{"compound": "Nb2W", "space_group": "P-3m1", "method": "r2SCAN meta-GGA", "cell volume per atom [Å3/atom]": 17.1}
{"compound": "YTeI", "space_group": "P4/nmm", "method": "r2SCAN meta-GGA", "cell volume per atom [Å3/atom]": 32.1}
{"compound": "indium(III) arsenide", "space_group": "P42/mnm", "method": "DFT-LDA", "cell volume per atom [Å3/atom]": 29.4, "observed": "InAs (F-43m): volume = 27.79 Å³/atom (diffraction)"}
{"compound": "caesium selenide", "space_group": "Fm-3m", "method": "DFT (PBEsol)", "cell volume per atom [Å3/atom]": 47.3}